DFT results

AlGaInP$_{3}$ in P3m1 by PET-OMAD-S (machine-learned potential) → cell volume per atom 21.9 Å³/atom
niobium by LDA+SOC → electronic density of states near the Fermi level (within about 0.2 eV) 1.541 states/eV per atom, average band velocity magnitude at E$_{F}$ 5.511 10⁵ m/s
fluorite-type CoSi2 in Fm-3m, -3% biaxial strain in the (001) plane, other dimensions held by DFT-LDA → electronic density of states near the Fermi level (within about 0.2 eV) 0.321 states/eV per atom, average band velocity magnitude at E$_{F}$ 7.769 10⁵ m/s
O3-potassium chromium disulfide, in the unit cell of KTiS$_{2}$ by LDA (VWN) → magnetization M 0.75 μ_B/atom
NiCo$_{3}$Si$_{8}$ in R$\bar{3}$m, +2% biaxial strain parallel to (10$\bar{1}$0) by GFN1-xTB (tight binding) → E(ε) − E(0) 5.992 meV/atom, avg. in-plane stress (+ = tension) 3.190 GPa
Ni2Cu3Al3 in P-6m2 by MACE-MPA-0 (machine-learned potential) → Hill-averaged shear modulus G$_{H}$ 53.62 GPa, E$_{Hill}$ 141.3 GPa, elastic constant C$_{11}$ 211.1 GPa, elastic constant C$_{12}$ 117.0 GPa, elastic constant C$_{13}$ 60.02 GPa, elastic constant C$_{33}$ 269.4 GPa
H$_{2}$SeO$_{3}$ in P1 by GW (G0W0 from PBEsol) → calculated energy band gap 6.76 eV
gallium nitride in P6$_{3}$/mmc by GW (G0W0 from PBE) → calculated smallest valence-to-conduction band gap at the same k-point 2.663 eV [expt.: GaN (2H, P63mc): band gap 3.4 eV]
zinc germanium arsenide in P$\bar{4}$m2 by DFT-LDA → cell volume per atom 21.7 Å³/atom [expt.: ZnGeAs2 (I-42d): volume 22.40 Å³/atom (diffraction)]
zinc-blende SiGe in F-43m by GFN1-xTB (tight binding) → Hill-averaged shear modulus G$_{H}$ 39.14 GPa, E$_{Hill}$ 100.3 GPa, elastic constant C$_{11}$ 114.4 GPa, elastic constant C$_{12}$ 57.32 GPa, elastic constant C$_{44}$ 48.35 GPa
hexagonal La2O2S in P-3m1, +1.2% uniaxial strain along [0001] by MACE-MPA-0 (machine-learned potential) → E(ε) − E(0) 1.111 meV/atom, axial stress under uniaxial loading (tensile positive) 1.497 GPa
Al$_{3}$PAs$_{2}$ in P3m1 by DFT-LDA (remark: without LO-TO splitting) → maximum zone-center phonon frequency (no LO-TO splitting) 433 cm⁻¹
Ir2RhNiAl4 in P4mm by SevenNet-0 (machine-learned potential) → elastic constant C$_{44}$ 55.17 GPa
GeSi3C in Cm by DFT (PBE) → calculated energy band gap 0.00 eV
W2NbCrN4 in P3m1 by r2SCAN meta-GGA → cell volume per atom 9.8 Å³/atom
Ge4SSe2Te in Pm by rev-vdW-DF2 → calculated energy band gap 0.54 eV